{"compound": "NbRe3S4Se4", "space_group": "P3m1", "method": "DFT-r2SCAN", "density of states within about 0.4 eV of the Fermi energy [states/eV per atom]": 0.714}
{"compound": "TaW2", "space_group": "Fmmm", "system": "-2.4% uniaxial strain along [001]", "method": "SCAN", "density of states within about 0.2 eV of the Fermi energy [states/eV per atom]": 0.422, "average electron speed at the Fermi level [10⁵ m/s]": 8.126}
{"compound": "In2PAs", "space_group": "R3m", "system": "-3% biaxial strain in the (0001) plane", "method": "GFN1-xTB (tight binding)", "E(ε) − E(0) [meV/atom]": 15.49, "average in-plane stress (tensile positive) [GPa]": -3.083}
{"compound": "B1 ZnO", "system": "+2% uniaxial strain along [110], other dimensions held", "method": "SevenNet-l3i5+D3(BJ) (machine-learned potential)", "E(ε) − E(0) [meV/atom]": 3.252, "σ_uniaxial (tensile > 0) [GPa]": 5.129}
{"compound": "cubic perovskite KTaO3", "system": "+3% uniaxial strain along [110], other dimensions held", "method": "WC", "calculated band-gap energy [eV]": 2.0, "experiment": "unstrained KTaO3 (perovskite, Pm-3m): band gap 3.6 eV"}
{"compound": "WMo3S3Se5", "space_group": "P3m1", "system": "+4.5% shear strain between [0001] and [1-100]", "method": "PBE+D3(BJ)", "remark": "doubtful: the gap is so narrow that the bands may be inverted", "average electron effective mass [m_e]": 0.62}
{"compound": "Sn3Ge7", "space_group": "R3m", "method": "GFN1-xTB (tight binding)", "Voigt–Reuss–Hill shear modulus [GPa]": 19.80, "VRH Young's modulus [GPa]": 53.59, "C11 [GPa]": 85.38, "C12 [GPa]": 51.67, "C13 [GPa]": 42.16, "C33 [GPa]": 104.7}
{"compound": "Ge8SSe7", "space_group": "Pm", "system": "+3% biaxial strain in the (001) plane", "method": "LAK", "calculated band-gap energy [eV]": 1.4}
{"compound": "BaEu4Cl10", "space_group": "I4/mmm", "method": "PBE+U", "largest local spin magnetic moment μ_spin [μB]": 6.740}
{"compound": "SbNb2AsO10", "space_group": "Pm", "system": "+2.4% biaxial strain in the (001) plane", "method": "DFT-PBE", "E(ε) − E(0) [meV/atom]": 13.44, "average in-plane stress (tensile positive) [GPa]": 6.866}
{"compound": "W3S4Se2", "system": "two-dimensional (2D) nanosheet", "method": "DFT-PBEsol", "remark": "doubtful", "average electron effective mass [m_e]": 0.33}
{"compound": "SnSi3CGe3", "space_group": "Cm", "system": "+2.4% uniaxial strain along [001]", "method": "GFN1-xTB (tight binding)", "calculated band-gap energy [eV]": 0.0}
{"compound": "ScIn2GaN4", "space_group": "Cm", "method": "GW (G₀W₀@PBE)", "calculated band-gap energy [eV]": 1.7}
{"compound": "L12 MnPt3", "space_group": "Pm-3m", "method": "DFT-PBEsol", "density of states within about 0.2 eV of the Fermi energy [states/eV per atom]": 0.808, "average electron speed at the Fermi level [10⁵ m/s]": 4.092, "near-E_F spin polarization [%]": 28.71, "largest local spin magnetic moment μ_spin [μB]": 3.686, "direction-averaged ω_p [eV]": 6.149, "direction-averaged ρλ [10⁻¹⁶ Ω m²]": 7.504, "experiment": "ordered moment 3.72 μB (for Mn, Mn site, incompletely ordered alloy, polarized neutron diffraction)"}
{"compound": "PdAuAg6", "space_group": "P4/mmm", "method": "WC", "density of states within about 0.2 eV of the Fermi energy [states/eV per atom]": 0.235}
{"compound": "Au4InGe", "space_group": "R3", "method": "PET-OMAD-S (machine-learned potential)", "Voigt–Reuss–Hill shear modulus [GPa]": 13.80, "VRH Young's modulus [GPa]": 39.84, "C11 [GPa]": 121.0, "C12 [GPa]": 109.3, "C13 [GPa]": 114.9, "C33 [GPa]": 170.0}
{"compound": "InAlBN3", "space_group": "P3m1", "method": "r2SCAN+rVV10", "cell volume per atom [Å³ per atom]": 10}
{"compound": "Lu2Zn17", "space_group": "R-3m", "system": "+1.6% biaxial strain in the (0001) plane", "method": "DFT-PBEsol", "calculated band-gap energy [eV]": 0.0}
{"compound": "Cd2SeTe", "space_group": "P-6m2", "system": "at 1.5 GPa", "method": "DFT-PBEsol", "cell volume per atom [Å³ per atom]": 24}
{"compound": "CuBr", "space_group": "Fm-3m", "method": "optB88-vdW", "orientationally averaged effective hole mass (harmonic average) [m_e]": 0.714, "Voigt–Reuss–Hill shear modulus [GPa]": 12.33, "VRH Young's modulus [GPa]": 34.14, "C11 [GPa]": 71.93, "C12 [GPa]": 37.72, "experiment": "CuBr (F-43m): hole mass 1.4 m_e"}
{"compound": "cubic double perovskite Ba2YNbO6", "system": "+2% biaxial strain in the (111) plane, other dimensions held", "method": "PET-OMAD-S (machine-learned potential)", "E(ε) − E(0) [meV/atom]": 11.35, "average in-plane stress (tensile positive) [GPa]": 5.839}
{"compound": "ZnGeN2", "space_group": "R3m", "method": "MACE-MPA-0+D3(BJ) (machine-learned potential)", "cell volume per atom [Å³ per atom]": 12, "experiment": "ZnGeN2 (Pna21): volume 11.40 Å³/atom (diffraction)"}
{"compound": "GaAlN2", "space_group": "Pm", "method": "DFT-PBE", "remark": "without LO-TO splitting", "ω_max(Γ) [cm^-1]": 781}
{"compound": "ZrO2", "space_group": "Pca21", "system": "+2% biaxial strain in the (100) plane", "method": "GW (G₀W₀@PBE)", "calculated minimum vertical band gap [eV]": 5.420, "experiment": "unstrained ZrO2 (monoclinic, P21/c): smallest direct gap 5.3 eV (electron energy loss spectroscopy)"}
{"compound": "GeBiSbS4", "space_group": "I-4m2", "method": "PW91", "remark": "without LO-TO splitting", "ω_max(Γ) [cm^-1]": 215}
{"compound": "NbTeSe", "system": "two-dimensional (2D) nanosheet", "method": "DFT-PBE", "density of states within about 0.2 eV of the Fermi energy [states/eV per atom]": 1.034, "average in-plane Young's modulus Y_2D [N/m]": 67.87}
{"compound": "BaMgHfZrO6", "space_group": "Pmmm", "method": "MACE-MPA-0 (machine-learned potential)", "remark": "without LO-TO splitting", "ω_max(Γ) [cm^-1]": 791}
{"compound": "CsRb2Ni3F9", "space_group": "R-3m", "method": "DFT-r2SCAN", "net magnetic moment μ [μB per atom]": 0.1}
{"compound": "TlCl", "space_group": "Fm-3m", "method": "revPBE", "calculated minimum vertical band gap [eV]": 2.964, "experiment": "TlCl (CsCl structure, Pm-3m): smallest direct gap 3.41 eV (4.2 K, X6+ to X6-)"}
{"compound": "PtCoSi", "space_group": "Pm", "method": "DFT-PBEsol", "cell volume per atom [Å³ per atom]": 13}
{"compound": "Mg2HfZrO6", "space_group": "Fm-3m", "method": "AM05", "average electron effective mass [m_e]": 0.24}
{"compound": "CdZnIn4O8", "space_group": "F-43m", "system": "+0.75% uniaxial strain along [001]", "method": "DFT-PBEsol", "average electron effective mass [m_e]": 0.15}